We ran DFT-r2SCAN on monoclinic SrCa5O6 (131) (space group No. 12) and found that its E_surf is 0.74 J/m². We ran DFT-r2SCAN on Hf2TaMn3 (space group P-3m1) and found that its formation energy per atom is 0.00 eV per atom. When orthorhombic Ta2Pd3Se8 (space group No. 55) is calculated with perturbation theory (r²SCAN), the ε_∞ (AMSET input) is 13.0. We ran G0W0@r²SCAN on cubic Zn2Ge3O8 (space group No. 212) and found that its G₀W₀ valence-band complexity factor is 5.0, its G₀W₀ quasiparticle hole mass in the direction of smallest mass is 3.28 m_e, its one-shot GW effective mass of holes in the heaviest direction is 3.28 m_e, its assured Fermi surface complexity factor for holes from G0W0 is 5.0 and its assured hole density-of-states effective mass (G0W0) is 8.49 m_e. We ran anisotropic Eliashberg theory in PBEsol on orthorhombic TmZr2Sn (space group No. 63) and found that its T_c obtained by solving the anisotropic Eliashberg equations is 0.0 K. In the lab, ZnSiAs2 (I-42d) shows a band gap of 1.7 eV. We ran r²SCANh on chalcopyrite ZnSiAs2 and found that its calculated E_gap is 1.86 eV. When Co2NbGa (space group Fm-3m) is calculated with r²SCAN, with independent particles, the film k at 365 nm is 3.66 and the n (film, λ = 365 nm) is 3.01. We ran DFT-HSE06 on orthorhombic Mg4TeSe3 (space group No. 31) and found that its calculated E_gap is 3.44 eV. When monoclinic Mg6Cd3In (space group No. 11) is calculated with DFT-r2SCAN, the net magnetic moment μ is 0.00 μ_B/atom. When monoclinic Hf3ZrN2 (10-1) (space group No. 12) is calculated with DFT-r2SCAN, the E_surf is 1.77 J/m². When rhombohedral ZnAlPS (space group No. 160) is calculated with DFT-HSE06, the calculated E_gap is 2.98 eV. When tetragonal Ba4InBi4 (space group No. 137) is calculated with DFT-r2SCAN, the cell volume per atom is 43.6 Å3/atom.